Calculated properties

compound	space group	system	theory	remark	result	observed
MgGe2O5	P-1, no. 2	-	DFT-r2SCAN	-	unit-cell edge length a 5.078 angstrom; cell length b 5.495 angstrom; lattice parameter c 6.729 angstrom; mass density 5.116 g/cm^3; average distance from each atom to its closest neighbor 1.817 angstrom	-
BiAl3O6	R3	-	DFT (LDA)	-	Debye temperature from elastic constants 610.0 K	-
MnGa	P213, no. 198	-	DFT-PBE	-	formation enthalpy -0.03 eV/atom	-
ordered Sc0.25Ga0.75N	Pm-3m, no. 221	biaxial ε_∥ = +1%, (110) plane	GFN1-xTB (tight binding)	without LO-TO splitting	highest Γ-point phonon frequency 404 cm^-1	-
AgBiV4O12	P-1, no. 2	-	DFT-PBE	doubtful	m_h* (harmonic average over directions) 5.958 m₀	-
Tl3SbTe3	R3m, no. 160	shear strain of +4.5% between the [1-100] and [0001] directions	DFT-PBE	-	m_h* (harmonic average over directions) 0.418 m₀; E_strained − E_unstrained 0.658 meV atom⁻¹; τ 0.155 GPa	-
NaLiSb2F12	R-3m, no. 166	+1.6% biaxial (10-10) strain at constant perpendicular cell length	DFT-PBE	-	CBM effective mass 0.98 m₀	-
TaWMo2N4	P3m1	-0.5% uniaxial strain along [0001]	DFT-PBEsol	-	unit-cell edge length a 2.849 angstrom; lattice parameter c 11.40 angstrom; mass density 12.70 g/cm^3; average distance from each atom to its closest neighbor 2.150 angstrom; shortest center-to-vertex distance in the N coordination polyhedron 2.124 angstrom; longest N–neighbour distance in the first coordination sphere 2.252 angstrom	-
HfMoCo2Si2	Pmn21, no. 31	-	r2SCAN+rVV10	-	N(E) within ~0.4 eV of E_F 0.518 states/eV per atom	-
AuCl	P42/ncm, no. 138	-	PBE+D3(BJ)	doubtful	m_h* (harmonic average over directions) 0.744 m₀	-
Ru2PtNi	P4mm, no. 99	biaxial ε_∥ = +1.2%, (001) plane	DFT-PBE	-	unit-cell edge length a 2.729 angstrom; lattice parameter c 7.368 angstrom; mass density 13.80 g/cm^3; average distance from each atom to its closest neighbor 2.628 angstrom; shortest center-to-vertex distance in the Ni coordination polyhedron 2.616 angstrom; longest Ni–neighbour distance in the first coordination sphere 2.729 angstrom	-
WS2	-	two-dimensional crystal, ε_biax = +2.4% in plane	DFT-HSE06	-	EA 4.06 eV	-
Y4Sc3AlN8	P2/m, no. 10	-	PET-OMat-S (machine-learned potential)	-	incompressibility 168 GPa	-
Ti3Mo3C4Si2	P-3m1, no. 164	-	SevenNet-l3i5 (machine-learned potential)	-	c44 93.81 GPa	-
ScCu2GaO4	P-3m1, no. 164	-	DFT-PBE	-	mass density 5.192 g/cm^3; average distance from each atom to its closest neighbor 1.906 angstrom; unit-cell edge length a 3.134 angstrom; lattice parameter c 11.50 angstrom; avg. NN distance at the Ga site (6 neighbors) 2.057 angstrom	-
β-MnO2	P42/mnm, no. 136	-	vdW-DF	not the ground state	V/N 9.8 Å³/atom	volume 9.26 Å³/atom (diffraction)
Ba3HfTi2O9	Amm2, no. 38	-	DFT-PBEsol	-	V/N 13.3 Å³/atom	-
In4Te2SeS	P3m1	-0.75% biaxial strain in the (0001) plane	DFT-r2SCAN	-	CBM effective mass 0.11 m₀	-
Li2TaNbO6	R-3, no. 148	uniaxially strained by -1% along [1-100]	HSE06@PBE	-	calculated energy band gap 4.83 eV	-
PdNi3Si4	Pm, no. 6	-	WC	-	N(E) within ~0.2 eV of E_F 0.260 states/eV per atom	-
Pb2ZrTiO6	P4mm, no. 99	-	DFT-PBE	-	V/N 14.2 Å³/atom	-
MgGeN2	R3m, no. 160	biaxial ε_∥ = +1%, (0001) plane	DFT-PBE	-	E_strained − E_unstrained 2.260 meV atom⁻¹; mean in-plane stress (negative in compression) 2.932 GPa	-
GeBi2S2Te2	R3m	-	DFT (LDA)	-	V/N 26.3 Å³/atom	-
MnTe	Fm-3m, no. 225	-	DFT-PBEsol	not the ground state	magnetic moment per atom 2.10 Bohr magnetons per atom	-
fcc Fe	Fm-3m, no. 225	-	DFT-r2SCAN	not the ground state; doubtful	V/N 12.1 Å³/atom	volume 11.58 Å³/atom (diffraction)
Li2SbPO6	R-3, no. 148	-	PET-MAD-S 1.6 (machine-learned potential)	-	G_H 130.8 GPa; Young's modulus (Voigt–Reuss–Hill average) 319.2 GPa; c11 366.0 GPa; c12 61.02 GPa; c13 136.6 GPa; c33 312.1 GPa	-
CaAl2Si2-type BaCd2As2	P-3m1, no. 164	-	PBE+D4	-	calculated energy band gap 0.20 eV	band gap 0.73 eV (powder, photoluminescence)
D019 Ti3Sn	-	-	DFT-PBEsol	-	V/N 17.3 Å³/atom	-
K3Ca2Cl7	I4/mmm	-	revPBE+D3(BJ)	-	m_h* (harmonic average over directions) 2.271 m₀	-
MnAuAl4	I422, no. 97	-	optB88-vdW	-	calculated energy band gap 0.00 eV	-
AlFeP2S6	-	sheet	RPBE+U	-	magnetic moment per atom 0.30 Bohr magnetons per atom	-
PbSi2CGe2	P3m1	-	DFT-r2SCAN	-	V/N 19.2 Å³/atom	-